With DFT-r2SCAN, we obtain for Si3GeO8 (Immm) a ρ of 4.822 g cm⁻³, an average nearest-neighbor distance ⟨dNN⟩ of 1.775 Å, a cell parameter a of 5.452 Å, a lattice constant b of 5.975 Å, a lattice constant c of 6.024 Å and a ⟨dNN⟩ (Si site, 6-fold coordination) of 1.789 Å. With DFT-PBEsol, we obtain for TaNi2 (Fd-3m) an isotropic Poisson ratio (VRH) of 0.308, a longitudinal sound velocity vl (polycrystalline) of 5.470 km s⁻¹, a polycrystalline transverse sound velocity of 2.883 km s⁻¹ and a θD from the mean sound velocity of 413.7 K. Calculations on PbHg3STe3 (R3m) with SevenNet-0 (machine-learned potential) yield a bulk modulus K of 30 GPa. With SCAN0, we obtain for MgBeSnPbAs4 (C2) (C2 order) a theoretical E_gap of 1.18 eV. With BEEF-vdW, we obtain for Sc4AgZn2Al (C2/m) (C2/m-type ordering) (remark: doubtful: it includes the strain energy of another functional's geometry) a formation energy per atom of -0.35 eV/atom. Calculations on PdSiSe (Pca2_1) with DFT-r2SCAN yield a bulk modulus K of 115 GPa. With r²SCAN+D3(BJ), we obtain for Kr (Fm-3m) (at 4.5 GPa) an effective mass of electrons of 0.37 m₀. Experiment gives Kr (solid, Fm-3m) at ambient pressure an electron mass of 0.5 m_e (from Wannier series of methyl iodide impurity, impurity absorption spectra). With HSEsol+SOC, we obtain for NiCuAl2 (Cmme) (cell parameters taken from IrCuAl2) a theoretical E_gap of 0.00 eV. Calculations on NaSbS2 (C2/m) with DFT-r2SCAN yield an average volume per atom of 23.2 Å³ per atom. Measurements on NaSbS2 (P-1) find a volume of 23.95 Å³/atom (diffraction). With vdW-DF-cx, we obtain for Ni2MnFe (Pmmm) (remark: doubtful) a density of states N(E) averaged over approximately EF ± 0.4 eV of 0.941 states/eV per atom, a spin polarization P close to the Fermi level of -6.20 % and a max. atomic spin moment ms of 2.746 μ_B. With DFT-r2SCAN, we obtain for AgAlTiO4 (I-4) a formation energy per atom of -2.55 eV/atom. Calculations on Hf5ZrSe8 (P1) (+0.5% uniaxial deformation along [001]) with DFT-PBEsol yield an average volume per atom of 21.3 Å³ per atom. Calculations on AgPt3Cu2Al3 (Pmm2) with TM yield a density of states N(E) averaged over approximately EF ± 0.2 eV of 0.413 states/eV per atom. Calculations on Mg2Hg2ZnTe5 (I-4m2) (+2% (001) biaxial strain) with OFR2 yield a directionally averaged hole effective mass (harmonic mean) of 0.220 m₀, an energy difference ΔE with respect to the unstrained lattice of 3.351 meV atom⁻¹ and an average in-plane stress (tensile positive) of 0.748 GPa. Calculations on MnTe (P6_3/mmc) with CHGNet 0.3.0 (machine-learned potential) (remark: not the ground state) yield an average volume per atom of 22.7 Å³ per atom. In experiments on MnTe (Fm-3m), the volume is 26.73 Å³/atom (diffraction). With PET-MAD-S 1.6 (machine-learned potential), we obtain for Zr4MoGe3 (I4/mcm) a lowest q = 0 optical phonon frequency ν_opt (minus sign if imaginary) of 79.72 cm⁻¹. With DFT-PBEsol, we obtain for Cs4Rb4ZnHgBi4 (C2/m) (at 0.5 GPa) a theoretical E_gap of 0.45 eV. Calculations on cubic Hf3N4 (I-43d) (-1.2% uniaxial strain along [111]) with DFT-HSE06 yield an average volume per atom of 10.7 Å³ per atom. When unstrained Hf3N4 (I-43d) is measured, the volume is 10.75 Å³/atom (diffraction). Calculations on InB3NP3 (Pm) (at 12 GPa) with GFN1-xTB (tight binding) yield a theoretical E_gap of 0.00 eV. With MACE-MPA-0 (machine-learned potential), we obtain for K4Ta3NbO12 (Im-3m) (-2% (111) biaxial strain) an average volume per atom of 12.8 Å³ per atom. Calculations on NiTa2O6 (P42/mnm) with DFT-PBEsol yield a formation energy per atom of -2.43 eV/atom. With DFT (LDA), we obtain for Rb2AgBiF6 (Fm-3m) a theoretical Eg^dir of 3.072 eV. Calculations on Cs2PuCl6 (P-3m1) with HLE17 (remark: doubtful) yield an effective mass of electrons of 2.97 m₀. Calculations on Ti3HfC4 (Cmmm) (-3% (001) biaxial strain) with PET-OMat-S (machine-learned potential) yield an average volume per atom of 10.4 Å³ per atom. Calculations on Zr5Ni2Rh (P-4m2) with DFT-r2SCAN yield a formation energy per atom of -0.24 eV/atom. With MACE-MPA-0 (machine-learned potential), we obtain for Sn3Sc2Se6 (P-31m) a lowest q = 0 optical phonon frequency ν_opt (minus sign if imaginary) of 51.52 cm⁻¹. With DFT-HSE06, we obtain for TiAg8 (I4/mmm) (remark: doubtful: the cell isn't fully relaxed) a formation energy per atom of 0.08 eV/atom. With DFT-r2SCAN, we obtain for FeCoIn (I4mm) an average volume per atom of 14.5 Å³ per atom. Calculations on RhSeSO8 (Cm) (at 2 GPa) with DFT (LDA) yield a max. atomic spin moment ms of 0.524 μ_B. Calculations on a sheet of PuCl3 with DFT-PBEsol yield a formation energy per atom of -2.05 eV/atom. With PET-MAD-S 1.6 (machine-learned potential), we obtain for Sn2GeSi5 (Amm2) a formation energy per atom of 0.12 eV/atom. Calculations on rock salt CdO (-1.6% (001) biaxial strain) with PET-OMat-S (machine-learned potential) yield an average volume per atom of 13.5 Å³ per atom. When unstrained CdO (Fm-3m) is measured, the volume is 12.95 Å³/atom (diffraction).